TiCo2Sn (space group P4/mmm) by DFT (LDA) → calculated band gap 0.00 eV
magnesium scandium nitride Mg4Sc2N (space group I4/mmm) by DFT (r2SCAN) → energy of formation -0.15 eV per atom
yttrium scandium oxide YScO4 (space group Cm), (001) plane strained biaxially by +1% by hybrid DFT (HSE06) → lattice constant a 6.758 Å, lattice constant b 3.579 Å, lattice constant c 5.889 Å, density 4.638 g/cm³, mean distance to the nearest neighbour 1.916 Å, shortest distance from O to its first shell of neighbours 1.447 Å
double perovskite LiLa2RuO6 by hybrid DFT (HSE06) → calculated band gap 2.27 eV
Si3C2Sn (space group P3m1), -0.75% biaxial strain in the (0001) plane by DFT (r2SCAN) → density of states within about 0.4 eV of the Fermi level 0.115 states/eV per atom, energy relative to the unstrained cell 1.614 meV/atom, mean in-plane stress, positive in tension -2.278 GPa
Co4PdCu (space group Cm) by DFT (r2SCAN) → density of states within about 0.2 eV of the Fermi level 0.782 states/eV per atom, spin polarisation near the Fermi level -66.33 %, largest spin moment on one atom 2.005 μB
vanadium bromide VBr3 (space group C2/m), NM calculation by HSE06+D3(BJ) → volume 23.9 Å³ per atom
Ti2MoS2Se4 (space group P3m1) by r²SCAN+rVV10 → reflectance at 589 nm 34.41 %, refractive index at 589 nm 3.568, extinction coefficient at 589 nm 0.945, refractive index at 193 nm 1.247, extinction coefficient at 193 nm 1.854
PdSn (space group Pnma), +1.6% uniaxial strain along [010] by DFT (r2SCAN) → longest distance from Sn to its first shell of neighbours 2.816 Å, mean transverse strain -0.708 %
rubidium lutetium telluride RbLuTe2 (space group P63/mmc) by r²SCAN+SOC → hole mass (harmonic mean over directions) 0.351 m_e
indium zinc vanadium fluoride InZnVF6 (space group P312), FM by DFT (r2SCAN) → net moment 0.22 μB per atom
lanthanum selenide La3Se4 (space group R-3m) by hybrid DFT (HSE06) → calculated band gap 0.00 eV [expt.: La3Se4 (I-43d): band gap 0 eV (a metal, no gap)]
Ti-Ta-Ni-Ga compound TiTaNiGa5 (space group P4/mmm) by DFT (r2SCAN) → bulk modulus 135 GPa
palmierite-type Ba3Nb2O8, (0001) plane strained biaxially by -1% by DFT (r2SCAN) → volume 17.2 Å³ per atom [expt.: unstrained Ba3Nb2O8 (R-3m): volume 17.29 Å³/atom (diffraction)]
Ta-Cr compound Ta2Cr (space group I4/mmm), uniaxially strained by +1% along [110], zero transverse strain by hybrid DFT (HSE06) → calculated band gap 0.00 eV
Ru-Zn-Cd compound RuZn4Cd2 (space group I4/mmm) by DFT (r2SCAN) → bulk modulus 105 GPa
BaSrCdLaTe4 (space group Imma), Imma atomic arrangement with 50% mixed pairs by DFT-PBEsol → volume 34.6 Å³ per atom
cubic Na3SbSe4 (space group I-43m), at 6 GPa by GW (G₀W₀@PBE) → calculated smallest direct gap 1.703 eV
TaW3SSe7 (space group P3m1) by vdW-DF-cx (remark: doubtful: it includes the strain energy of another functional's geometry) → energy of formation -0.63 eV per atom
calcium tin oxide CaSnO3 (space group P4/mbm) by hybrid DFT (HSE06) → calculated smallest direct gap 4.191 eV, median energy of the optical transitions 10.86 eV
SrScIr2Ga2 (space group P-3m1) by DFT-PBEsol → bulk modulus 87 GPa
zirconium nitride Zr4N3 (space group R3m), (0001) plane strained biaxially by -1.6% by DFT (r2SCAN) → lattice constant a 3.185 Å, lattice constant c 32.41 Å, density 7.120 g/cm³, mean distance to the nearest neighbour 2.260 Å, shortest distance from Zr to its first shell of neighbours 2.232 Å, longest distance from Zr to its first shell of neighbours 2.332 Å
Cs4Rb4ZnHgBi4 (space group C2/m), at 0.5 GPa by r²SCAN+D3(BJ) → mean electron mass 0.25 electron masses
TiSTe (space group Aem2) by DFT (LDA) → density of states within about 0.2 eV of the Fermi level 0.524 states/eV per atom